DFT results

Task: estimate the DFT-PBEsol result for cubic ordered Na0.5Li1.5Te (space group Pn-3m, #224).
Answer: longitudinal sound velocity vl (polycrystalline) 3.619 km/s, transverse wave speed cT in a polycrystalline solid 2.033 km/s and ΘD (elastic) 229.9 K

Q: What does DFT-PBEsol give for B1 cadmium(II) telluride?
A: The longitudinal sound velocity vl (polycrystalline) is 3.418 km/s, the transverse wave speed cT in a polycrystalline solid is 1.731 km/s and the ΘD (elastic) is 192.4 K.
As measured, CdTe (F-43m) has a longitudinal speed of sound of 3.08 km/s and a Debye temperature of 160.8 K (from elastic constants, limit T to 0 K). As measured, CdTe (zincblende, F-43m) has a transverse speed of sound of 1.7 km/s (300 K).

Task: estimate the PET-OMAD-S (machine-learned potential) result for cubic niobium(II) oxide (NbO) (space group Pm-3m, #221) (at 3 GPa).
Answer: longitudinal sound velocity vl (polycrystalline) 7.438 km/s, transverse wave speed cT in a polycrystalline solid 4.034 km/s and ΘD (elastic) 583.1 K
When NbO (ordered defect NaCl, Pm-3m) at ambient pressure is measured, the Debye temperature is 657 K (calorimetric, extrapolated to 0 K).

Task: estimate the DFT-PBEsol result for trigonal YAlN2 (space group P3m1, #156) (-1.5% biaxial strain in the (0001) plane).
Answer: longitudinal sound velocity vl (polycrystalline) 6.761 km/s, transverse wave speed cT in a polycrystalline solid 3.005 km/s and ΘD (elastic) 419.9 K

Q: What does DFT-PBEsol give for tetragonal ordered NaBr0.5Cl0.5 (space group P4/mmm, #123)?
A: The longitudinal sound velocity vl (polycrystalline) is 3.883 km/s, the transverse wave speed cT in a polycrystalline solid is 2.209 km/s and the ΘD (elastic) is 253.6 K.

Q: What does DFT-PBEsol give for rhombohedral Ba3Al3SiGe2H3 (space group R3, #146)?
A: The longitudinal sound velocity vl (polycrystalline) is 4.842 km/s, the transverse wave speed cT in a polycrystalline solid is 2.998 km/s and the ΘD (elastic) is 359.4 K.

Task: estimate the PET-OMAD-S (machine-learned potential) result for B2 nickel monoaluminide (space group Pm-3m, #221).
Answer: longitudinal sound velocity vl (polycrystalline) 6.262 km/s, transverse wave speed cT in a polycrystalline solid 3.186 km/s and ΘD (elastic) 467.8 K

Q: What does DFT-PBEsol give for pyrite-type osmium ditelluride?
A: The longitudinal sound velocity vl (polycrystalline) is 4.942 km/s, the transverse wave speed cT in a polycrystalline solid is 2.909 km/s and the ΘD (elastic) is 343.7 K.

Task: estimate the DFT-PBEsol result for wurtzite AlN (space group P63mc) (-1.5% uniaxial strain along [11-20]).
Answer: longitudinal sound velocity vl (polycrystalline) 10.60 km/s, transverse wave speed cT in a polycrystalline solid 6.049 km/s and ΘD (elastic) 916.9 K
In the lab, unstrained AlN (P63mc) shows a longitudinal speed of sound of 11350 m/s, a transverse speed of sound of 6.396 km/s (single crystal, average of measured single-crystal elastic constants) and a Debye temperature of 950 K.

Task: estimate the DFT-PBE result for LiNiH2 (space group P4/mmm).
Answer: longitudinal sound velocity vl (polycrystalline) 6.673 km/s, transverse wave speed cT in a polycrystalline solid 3.856 km/s and ΘD (elastic) 684.7 K

Q: What does GFN1-xTB (tight binding) give for fcc Ir (space group Fm-3m)?
A: The longitudinal sound velocity vl (polycrystalline) is 4.129 km/s, the transverse wave speed cT in a polycrystalline solid is 2.284 km/s and the ΘD (elastic) is 305.5 K.
In the lab, it shows a longitudinal speed of sound of 5380 m/s, or 5.38 km/s (fcc, 293 K), a transverse speed of sound of 3.29 km/s (polycrystal) and a Debye temperature of 430 K (moderate-temperature value).

Task: estimate the MACE-MPA-0 (machine-learned potential) result for rock-salt scandium monoantimonide (space group Fm-3m, #225).
Answer: longitudinal sound velocity vl (polycrystalline) 4.704 km/s, transverse wave speed cT in a polycrystalline solid 2.732 km/s and ΘD (elastic) 306.3 K

Task: estimate the DFT-PBEsol result for trigonal LiMg2Ag3 (space group P-3m1, #164).
Answer: longitudinal sound velocity vl (polycrystalline) 3.986 km/s, transverse wave speed cT in a polycrystalline solid 2.012 km/s and ΘD (elastic) 261.5 K

Q: What does PET-OMAD-S (machine-learned potential) give for cubic aluminium antimonide?
A: The longitudinal sound velocity vl (polycrystalline) is 4.521 km/s, the transverse wave speed cT in a polycrystalline solid is 2.632 km/s and the ΘD (elastic) is 282.5 K.
In experiments on it, the longitudinal speed of sound is 4.91 km/s, the transverse speed of sound is 2.84 km/s and the Debye temperature is 292 K.

Task: estimate the PET-OMAD-S (machine-learned potential) result for cubic cadmium(II) fluoride (at 2.5 GPa).
Answer: longitudinal sound velocity vl (polycrystalline) 4.910 km/s, transverse wave speed cT in a polycrystalline solid 2.130 km/s and ΘD (elastic) 306.6 K
As measured, CdF2 (fluorite, Fm-3m) at ambient pressure has a longitudinal speed of sound of 4.838 km/s (295 K, Hill average of single-crystal constants, ultrasonic pulse), a transverse speed of sound of 2.26 km/s (295 K, Hill average of single-crystal constants, ultrasonic pulse) and a Debye temperature of 322.7 K (295 K, from elastic constants, Hill average of single-crystal constants, ultrasonic pulse).

Q: What does DFT-PBEsol give for rhombohedral TaV2B6 (space group R-3m, #166)?
A: The longitudinal sound velocity vl (polycrystalline) is 8.856 km/s, the transverse wave speed cT in a polycrystalline solid is 5.462 km/s and the ΘD (elastic) is 889.7 K.

Q: What does DFT-PBE give for cubic ordered Na0.25Li0.75I (space group Pm-3m, #221)?
A: The longitudinal sound velocity vl (polycrystalline) is 2.909 km/s, the transverse wave speed cT in a polycrystalline solid is 1.679 km/s and the ΘD (elastic) is 179.7 K.

Task: estimate the PET-MAD-S 1.6 (machine-learned potential) result for TaWMo2 (space group Fm-3m).
Answer: longitudinal sound velocity vl (polycrystalline) 4.820 km/s, transverse wave speed cT in a polycrystalline solid 2.614 km/s and ΘD (elastic) 342.6 K

Q: What does DFT-PBEsol give for cubic ordered GaSb0.25As0.75 (space group P-43m, #215)?
A: The longitudinal sound velocity vl (polycrystalline) is 4.640 km/s, the transverse wave speed cT in a polycrystalline solid is 2.689 km/s and the ΘD (elastic) is 307.5 K.

Q: What does PET-OMAD-S (machine-learned potential) give for half-Heusler yttrium palladium bismuthide?
A: The longitudinal sound velocity vl (polycrystalline) is 3.858 km/s, the transverse wave speed cT in a polycrystalline solid is 2.112 km/s and the ΘD (elastic) is 242.2 K.

Task: estimate the PET-OMAD-S (machine-learned potential) result for L12 CuAu3.
Answer: longitudinal sound velocity vl (polycrystalline) 3.413 km/s, transverse wave speed cT in a polycrystalline solid 1.410 km/s and ΘD (elastic) 190.0 K

Task: estimate the DFT-PBEsol result for L12 Pd3Sn (space group Pm-3m) (on the lattice of Pd3Pb).
Answer: longitudinal sound velocity vl (polycrystalline) 4.364 km/s, transverse wave speed cT in a polycrystalline solid 2.227 km/s and ΘD (elastic) 292.1 K

Q: What does DFT-PBE give for zinc-blende indium(III) antimonide?
A: The longitudinal sound velocity vl (polycrystalline) is 3.420 km/s, the transverse wave speed cT in a polycrystalline solid is 1.897 km/s and the ΘD (elastic) is 190.0 K.
Experimentally, it has a longitudinal speed of sound of 3.66 km/s (298 K), a transverse speed of sound of 1.91 km/s (293 K) and a Debye temperature of 200 K (zincblende, 0 K).

Q: What does PET-OMAD-S (machine-learned potential) give for cubic strontium dichloride (at 1 GPa)?
A: The longitudinal sound velocity vl (polycrystalline) is 4.379 km/s, the transverse wave speed cT in a polycrystalline solid is 2.197 km/s and the ΘD (elastic) is 245.2 K.
Experiment gives SrCl2 (fluorite, Fm-3m) at ambient pressure a longitudinal speed of sound of 4.122 km/s, a transverse speed of sound of 2.168 km/s (single crystal, 300 K, isotropic Hill average from single-crystal elastic constants, ultrasonic pulse) and a Debye temperature of 235.7 K (300 K, from elastic constants, from Hill average velocities, pulse ultrasonic elastic constants).

Q: What does PET-OMAD-S (machine-learned potential) give for BeRh (space group Pm-3m)?
A: The longitudinal sound velocity vl (polycrystalline) is 6.248 km/s, the transverse wave speed cT in a polycrystalline solid is 3.431 km/s and the ΘD (elastic) is 521.5 K.

Task: estimate the DFT-PBEsol result for zinc-blende ZnS (space group F-43m, #216) (+1.6% biaxial strain in the (001) plane).
Answer: longitudinal sound velocity vl (polycrystalline) 5.398 km/s, transverse wave speed cT in a polycrystalline solid 2.872 km/s and ΘD (elastic) 355.6 K
In experiments on unstrained ZnS (F-43m), the transverse speed of sound is 2.78 km/s (from the shear modulus and density). In experiments on unstrained ZnS (β (cubic), F-43m), the Debye temperature is 340 K (single crystal). In experiments on unstrained ZnS (β, F-43m), the longitudinal speed of sound is 5.51 km/s.

Task: estimate the PET-OMAD-S (machine-learned potential) result for cubic CdIn2 (space group Fm-3m, #225).
Answer: longitudinal sound velocity vl (polycrystalline) 2.524 km/s, transverse wave speed cT in a polycrystalline solid 0.823 km/s and ΘD (elastic) 93.50 K

Q: What does PET-OMAD-S (machine-learned potential) give for Hf3Ge (space group Pm-3n)?
A: The longitudinal sound velocity vl (polycrystalline) is 3.709 km/s, the transverse wave speed cT in a polycrystalline solid is 1.972 km/s and the ΘD (elastic) is 244.0 K.

Q: What does DFT-PBEsol give for rhombohedral Ba2SrAl3Si3H3 (space group R3, #146)?
A: The longitudinal sound velocity vl (polycrystalline) is 5.418 km/s, the transverse wave speed cT in a polycrystalline solid is 3.340 km/s and the ΘD (elastic) is 406.0 K.

Task: estimate the PET-OMAD-S (machine-learned potential) result for cubic disodium sulfide.
Answer: longitudinal sound velocity vl (polycrystalline) 5.129 km/s, transverse wave speed cT in a polycrystalline solid 2.912 km/s and ΘD (elastic) 339.1 K

Task: estimate the PET-OMAD-S (machine-learned potential) result for cubic ordered AlAs0.75P0.25 (space group P-43m, #215).
Answer: longitudinal sound velocity vl (polycrystalline) 5.955 km/s, transverse wave speed cT in a polycrystalline solid 3.307 km/s and ΘD (elastic) 389.9 K

Task: estimate the PET-OMAD-S (machine-learned potential) result for B2 W0.5Mo0.5.
Answer: longitudinal sound velocity vl (polycrystalline) 5.310 km/s, transverse wave speed cT in a polycrystalline solid 2.680 km/s and ΘD (elastic) 358.8 K